First-principles data

Y₄AsN₃ (space group Pm-3m, no. 221) was studied in HSE12 (remark: doubtful: the cell and its end members may not have kept one structure), where its ΔH_mix relative to YN (Fm-3m) and YAs (Fm-3m) equals 446.7 meV per atom.
Cd₃MgSSe₃ (space group R3m, no. 160) was studied in PBEsol, where its C13 equals 37.25 GPa, its C33 equals 83.28 GPa, its C44 equals 13.43 GPa, its Poisson's ratio (Voigt–Reuss–Hill average) equals 0.364, its isotropic aggregate V_P equals 3.880 km s⁻¹ and its polycrystalline shear wave velocity equals 1.791 km s⁻¹.
Within HSE06, corundum-type Mn2O3 (space group R-3c) (remark: doubtful: the run may have ended in a false, metastable or unconverged electronic or spin state) is found to have a softest optical mode frequency at q = 0 (negative if unstable) of -2663 cm-1.
Within r²SCAN, Cu₂V (space group P6/mmm, no. 191) is found to have a cell parameter a of 4.149 angstrom, a c-axis length of 2.400 angstrom, a density ρ of 8.262 g cm⁻³ and a mean nearest-neighbor separation of 2.397 angstrom.
CdLa₂O₂ (space group I4/mmm, no. 139) was studied in vdW-DF-cx, where its V/N equals 22.1 Å³/atom.
Within r²SCAN+rVV10, MnK₂Cl₄Br₂ (space group I4/mmm, no. 139) (+2.4% (001) biaxial strain) is found to have a magnetic moment per atom of 0.33 Bohr magnetons per atom.
Al₃Ga₄PAs₆ (space group R3m, no. 160) (+3% [0001] uniaxial strain) was studied in SevenNet-0 (machine-learned potential), where its E(ε) − E(0) equals 5.913 meV per atom and its uniaxial stress (tension positive) equals 2.747 GPa.
Within MACE-MPA-0 (machine-learned potential), GaLaSeS (space group Pm, no. 6) is found to have a B_0 of 51 GPa.
SnIrTe₄ (space group C2/m, no. 12) (+4.5% [001] uniaxial strain) was studied in r²SCAN, where its longest center-to-vertex distance in the Sn coordination polyhedron equals 3.024 angstrom and its ⟨ε_⊥⟩ equals -1.436 %.
Within r²SCAN, PbSr₄S₅ (space group I4/mmm, no. 139) is found to have a V/N of 27.4 Å³/atom.
ordered Mg₀.₅Zn₀.₅O (space group P4/mmm, no. 123) (P = 15 GPa) was studied in r²SCAN, where its cell parameter a equals 2.929 angstrom, its c-axis length equals 4.138 angstrom, its density ρ equals 5.692 g cm⁻³, its mean nearest-neighbor separation equals 2.069 angstrom, its shortest Mg–X distance (X in the first shell) equals 2.069 angstrom and its longest center-to-vertex distance in the Mg coordination polyhedron equals 2.071 angstrom.
Be₂Li₃NaTe₃S (space group Cm, no. 8) was studied in PBEsol, where its heat of formation equals -0.78 eV atom⁻¹.
H₂InBr₅ (space group P1, no. 1) was studied in rVV10, where its heat of formation equals -0.69 eV atom⁻¹.
SrPd2Pt2Ag (space group Imm2) was studied in r²SCAN, where its mean separation ⟨d⟩ between platinum and its 6 closest neighbors equals 2.691 angstrom.
Ag2CuAl3 (space group Cmmm) was studied in r²SCAN+rVV10, where its V/N equals 15.2 Å³/atom.
Ti₂ZrScP₂ (space group I4mm, no. 107) was studied in PET-MAD-S 1.6 (machine-learned potential), where its Hill-averaged shear modulus G_H equals 74.79 GPa, its Young's modulus (Voigt–Reuss–Hill average) equals 186.8 GPa, its C11 equals 189.2 GPa, its C12 equals 96.49 GPa, its C13 equals 74.32 GPa and its C33 equals 247.6 GPa.
Bi₂Sr₂O₇ (space group Imma, no. 74) (+1% (010) biaxial strain) was studied in HSE06, where its theoretical direct band gap equals 1.803 eV, its E(ε) − E(0) equals 1.915 meV per atom and its ⟨σ_∥⟩ (tension positive) equals 2.039 GPa.
Bi₂SrBaNa₂ (space group P-4m2, no. 115) was studied in N12, where its V/N equals 40.9 Å³/atom.
SbGa₂Al₃As₆ (space group P3m1, no. 156) was studied in HSE06, where its theoretical bandgap energy equals 0.25 eV.
Within r²SCAN, AgYSe₂ (space group P3m1, no. 156) is found to have a mean clamped-ion dielectric constant of 6.982 and a directionally averaged long-wavelength refractive index of 2.642.
Heusler AlCu₂Ti was studied in LDA, where its electronic DOS in a window of about ±0.2 eV centered on the Fermi energy equals 0.415 states/eV per atom and its Fermi velocity averaged over the Fermi surface equals 5.017 10⁵ m/s.
AlHf₂C MAX phase (space group P6₃/mmc, no. 194) was studied in SevenNet-0 (machine-learned potential), where its softest optical mode frequency at q = 0 (negative if unstable) equals 38.14 cm-1.
gamma'-molybdenum monocarbide (with the lattice vectors of MoN) was studied in HISS, where its electronic DOS in a window of about ±0.2 eV centered on the Fermi energy equals 0.239 states/eV per atom.
Within PBEsol, Na8SeO3 (space group Pm-3m) is found to have a Hill-averaged shear modulus G_H of 20.68 GPa, a Young's modulus (Voigt–Reuss–Hill average) of 52.55 GPa, a highest Γ-point phonon frequency of the simulation cell of 325.1 cm-1, a Poisson's ratio (Voigt–Reuss–Hill average) of 0.270, an isotropic aggregate V_P of 5.087 km s⁻¹ and a polycrystalline shear wave velocity of 2.854 km s⁻¹.
Within HISS, Ru2CO (space group I41/amd) (remark: doubtful: it relaxed to a cell whose proportions differ from the given one's by over 8%; without LO-TO splitting) is found to have a highest optical phonon frequency at Γ of 721 cm-1.
Within r²SCAN, Rh₃Ru (space group P6₃/mmc, no. 194) is found to have an intrinsic resistivity at 300 K of 13.7 uOhm cm.
Within HSE06, BaTl2Te4 (space group Cccm) is found to have a heat of formation of -0.71 eV atom⁻¹.
Within SevenNet-l3i5 (machine-learned potential), Ir₃Nb (space group Pm-3m, no. 221) is found to have a V/N of 15.2 Å³/atom. Experimentally, it has a volume of 14.72 Å³/atom (diffraction).
ZnHg₂CdTe₄ (space group P-4m2, no. 115) was studied in HSE06, where its cell parameter a equals 4.562 angstrom, its c-axis length equals 12.94 angstrom, its density ρ equals 6.716 g cm⁻³, its mean nearest-neighbor separation equals 2.780 angstrom, its shortest Zn–X distance (X in the first shell) equals 2.696 angstrom and its longest center-to-vertex distance in the Zn coordination polyhedron equals 2.696 angstrom.
Within r²SCAN, Cu₂NaK₃As₂ (space group Pm, no. 6) is found to have a direction-averaged hole mass m_h (harmonic mean) of 1.553 mₑ, a highest Γ-point phonon frequency of the simulation cell of 284.2 cm-1 and a ΔH_mix relative to Na₂CuAs (Cmcm) and K₂CuAs (Cmcm) of 16.91 meV per atom.
Ag₅Ba (space group P6/mmm, no. 191) was studied in HSEsol+SOC, where its theoretical bandgap energy equals 0.00 eV.
In₃AlCu₂Y₆ (space group I4mm, no. 107) was studied in HSE06, where its electronic DOS in a window of about ±0.4 eV centered on the Fermi energy equals 0.481 states/eV per atom.